Compound; Space group; System; Method; Remark; Result; experimental value
trigonal Cd2ZnSe2Te; #156; -; PBE; -; calculated electronic band gap 0.48 eV; -
orthorhombic Mo2WNbSe8; #25; -; rev-vdW-DF2; -; average volume per atom 21.4 Å3/atom; -
tetragonal NbTi; #141; -; PW91; doubtful: it includes the strain energy of another functional's geometry; energy per atom referenced to the Cmmm atomic arrangement -0.044 meV atom⁻¹; -
orthorhombic Ni4GeSi; #26; -1.6% biaxial strain in the (100) plane; PBEsol; -; "longest Si–neighbour distance in the first coordination sphere 2.646 Å; strain perpendicular to the (100) plane 1.547 %"; -
Mn3Pt3Ni2; P4mm; -; PBE; not the ground state; "N(E) within ~0.2 eV of EF 0.892 states/eV per atom; spin polarisation near the Fermi level 1.25 %; maximum local spin moment 3.645 μB"; -
orthorhombic Al2Ga2AsP3; #42; -1% uniaxial strain along [010]; HSE06@PBE; -; calculated direct gap Eg,dir 2.274 eV; -
γ-magnesium orthosilicate; -; -; rigid-ion Morse (force field); -; average volume per atom 9.7 Å3/atom; volume 9.36 Å³/atom (diffraction)
tetragonal Cu2YGe2; #139; -; LDA; -; formation energy from the elements -0.58 eV atom⁻¹; -
monoclinic Sn3TiS4Se4; #12; -; LDA; -; formation energy from the elements -0.62 eV atom⁻¹; -
trigonal Ti2SSe3; #164; P-3m1 order with 12% unlike pairs; PBE+D3(BJ); -; calculated electronic band gap 0.00 eV; -
WMoN2; Pmm2; -1.2% uniaxial strain along [001]; MACE-MPA-0 (machine-learned potential); -; "strain energy 2.335 meV atom⁻¹; uniaxial stress (tension positive) -6.390 GPa"; -
orthorhombic Ni2CoCa2Ge2; #51; -; PBE; -; "lattice parameter a 8.924 Å; b lattice parameter 4.015 Å; lattice constant c 7.060 Å"; -
trigonal ZnCd3S4; #156; +2.4% biaxial strain in the (0001) plane; LDA; -; calculated direct gap Eg,dir 1.136 eV; -
Hf2ZrTiO8; C222; +4.5% biaxial strain in the (001) plane, other dimensions held; PBEsol; -; calculated direct gap Eg,dir 2.823 eV; -
BaCrSb2; I4/mmm; +0.8% uniaxial strain along [001]; PBEsol; -; "lattice parameter a 4.310 Å; lattice constant c 24.83 Å; density ρ 6.231 g/cm³; mean nearest-neighbor separation 2.986 Å; shortest Sb–neighbor distance in the first coordination shell 2.701 Å; longest Sb–neighbour distance in the first coordination sphere 3.048 Å"; -
rhombohedral GaInSc2O6; #148; R-3 order with 0% unlike pairs; PBE; doubtful: it includes the strain energy of another functional's geometry; energy per atom referenced to the R3 atomic arrangement 6.425 meV atom⁻¹; -